First-principles data

As measured, GeO2 (P3121) has a volume of 13.54 Å³/atom (298 K, diffraction). MACE-MPA-0+D3(BJ) (machine-learned potential) gives alpha-quartz germanium dioxide (P3<sub>1</sub>21) a volume of 13.8 Å³/atom.
r2SCAN gives rhombohedral ordered TaAs<sub>0.5</sub>P<sub>0.5</sub> (R3m) a density of states within about 0.2 eV of the Fermi level of 0.627 states/eV per atom, a mean Fermi velocity of 4.577 10⁵ m/s, a Drude plasma energy (mean over directions) of 4.993 eV, a Drude plasma energy (in the basal plane) of 4.958 eV, a resistivity times mean free path, ρλ (mean over directions) of 10.47 10⁻¹⁶ Ω m² and a resistivity times mean free path, ρλ (in the basal plane) of 10.88 10⁻¹⁶ Ω m².
PBEsol gives orthorhombic Be<sub>2</sub>Cd<sub>3</sub>STe<sub>4</sub> (Imm2) (at 8 GPa) a calculated smallest direct gap of 1.199 eV.
LDA gives orthorhombic ordered Zr<sub>1.5</sub>Ti<sub>1.5</sub>Te<sub>2</sub> (Amm2) (under uniaxial strain of +2% in the [100] direction) (remark: doubtful) a density of states within about 0.2 eV of the Fermi level of 0.686 states/eV per atom.
HSE12 predicts that trigonal MgBeSbH (P3m1) has a density of states within about 0.2 eV of the Fermi level of 0.086 states/eV per atom.
PBEsol gives orthorhombic niobium vanadium silicide (NbV<sub>2</sub>Si<sub>6</sub>) (C222) a density of states within about 0.2 eV of the Fermi level of 0.512 states/eV per atom, a shear modulus (Hill average) of 150.2 GPa, a Young's modulus (Hill average) of 355.0 GPa, a Poisson's ratio (Hill average) of 0.182, a longitudinal speed of sound in a polycrystal of 8.704 km/s and a transverse speed of sound in a polycrystal of 5.428 km/s.
PET-OMAD-S (machine-learned potential) gives rhombohedral AlGeSb (R-3m) (remark: without LO-TO splitting) a top optical phonon of 376 cm-1.
SevenNet-0 (machine-learned potential) predicts that L12 Ni<sub>3</sub>Fe (under uniaxial strain of -1% in the [110] direction) has a lowest optical phonon at the zone centre (negative if imaginary) of 191.6 cm⁻¹.
B3PW91 predicts that rhombohedral Cs<sub>3</sub>SbTe<sub>3</sub> (R3m) has a volume of 50.6 Å³/atom.
LDA predicts that cubic Ag-Ga compound Ag<sub>3</sub>Ga (Pm-3m) has a lowest optical phonon at the zone centre (negative if imaginary) of 93.33 cm⁻¹.
HSE12s gives rhombohedral ordered Ge<sub>0.375</sub>Si<sub>0.625</sub> (R3m) (uniaxially strained by +1.6% along [0001], zero transverse strain) (remark: without LO-TO splitting) a top optical phonon of 502 cm-1.
GLLB-SC gives trigonal barium calcium telluride (Ba<sub>2</sub>CaTe<sub>3</sub>) (P-3m1) a mean electron mass of 0.39 m_e.
r2SCAN gives rhombohedral scandium sulfide (Sc<sub>4</sub>S) (R-3m) (at 1 GPa) a volume of 22.5 Å³/atom.
MACE-MPA-0 (machine-learned potential) predicts that tetragonal Cs<sub>2</sub>NaAsBr<sub>5</sub>Cl (I4mm) has a highest zone-centre vibration of the computed cell of 192.6 cm⁻¹ and an energy of mixing from Cs2NaAsBr6 and Cs2NaAsCl6 in the Fm-3m structure of 1.474 meV/atom.
MACE-MPA-0 (machine-learned potential) predicts that hexagonal La-Cu-In compound LaCu<sub>2</sub>In<sub>3</sub> (P6/mmm) has a volume of 22.0 Å³/atom.
CHGNet 0.3.0+D3(BJ) (machine-learned potential) gives rhombohedral LaF<sub>2</sub>Cl (R-3m) a volume of 18.6 Å³/atom.
PET-OMat-S+D3(BJ) (machine-learned potential) predicts that rhombohedral In<sub>7</sub>As<sub>4</sub>Sb<sub>3</sub> (R3m) (remark: metallic, and in good metals electrons carry most of the heat; the lattice part leaves out scattering by electrons, so may be too high) has a lowest optical phonon at the zone centre (negative if imaginary) of 17.77 cm⁻¹, a mean lattice thermal conductivity at 300 K of 5.314 W/(m K), a lattice thermal conductivity across the c axis at 300 K of 5.611 W/(m K), a lattice thermal conductivity along the c axis at 300 K of 4.722 W/(m K) and a mean lattice thermal conductivity at 300 K with a single isotope of each element of 5.326 W/(m K).
LDA predicts that tetragonal Ca<sub>4</sub>AsS<sub>2</sub>Cl (I4/mmm) has a bulk modulus of 56 GPa.
r2SCAN gives CaGeO3 perovskite (Pnma) (-2.25% biaxial strain in the (100) plane, other dimensions held) a mean distance to the nearest neighbour of 1.950 Å, a shortest distance from Ca to its first shell of neighbours of 2.277 Å and a longest distance from Ca to its first shell of neighbours of 2.544 Å.
PBEsol gives orthorhombic Cu<sub>2</sub>CdHfSe<sub>2</sub>Te<sub>2</sub> (Fmm2) (+1% biaxial (001) strain at constant perpendicular cell length) a lowest optical phonon at the zone centre (negative if imaginary) of 38.49 cm⁻¹.
r2SCAN gives Na4Au2PSb (Amm2) a hole mass (harmonic mean over directions) of 0.408 m_e.
In the lab, NbGa3 (I4/mmm) shows a volume of 15.65 Å³/atom (293 K, diffraction). r2SCAN predicts that tetragonal Nb-Ga compound NbGa<sub>3</sub> (I4/mmm) has a volume of 15.7 Å³/atom.
PBEsol predicts that orthorhombic LaMn<sub>2</sub>Ge<sub>2</sub>N (Cmmm) has a net moment of 0.00 μB/atom.
MACE-MPA-0 (machine-learned potential) gives rhombohedral cesium sodium antimonide (CsNa<sub>2</sub>Sb) (R3m) a volume of 44.5 Å³/atom.
HSE06 gives cubic Nb-Zn compound Nb<sub>3</sub>Zn (Pm-3m) (cell parameters taken from Zr<sub>3</sub>Zn) a calculated band gap of 0.00 eV.
r2SCAN gives Rb2In2PbSn (P4mm) (+5.4% shear strain between [001] and [110]) (remark: doubtful) a density of states within about 0.2 eV of the Fermi level of 0.172 states/eV per atom.
PBEsol gives cubic cesium potassium sulfide (CsKS) (F-43m) (remark: doubtful) a hole mass (harmonic mean over directions) of 2.176 m_e.
r²SCAN+rVV10 predicts that trigonal strontium ruthenium oxide (SrRu<sub>2</sub>O<sub>6</sub>) (P-31m) (biaxially strained by +0.8% in the (10-10) plane) has an energy relative to the unstrained cell of 0.589 meV/atom and a mean in-plane stress, positive in tension of 0.930 GPa.
SCAN+rVV10 gives rhombohedral Ti-V-Ru compound Ti<sub>2</sub>V<sub>2</sub>Ru (R-3m) a volume of 14.2 Å³/atom.
PBEsol predicts that tetragonal lithium orthotantalate (Li<sub>3</sub>TaO<sub>4</sub>) (I-42m) (cell parameters taken from Li<sub>3</sub>VO<sub>4</sub>) has a static permittivity of 5.8.
r2SCAN gives monoclinic Y<sub>2</sub>C<sub>3</sub>N<sub>6</sub> (C2/m) a volume of 12.7 Å³/atom.
PBEsol gives trigonal EuLaPt2Zn2 (P-3m1) a calculated band gap of 0.00 eV.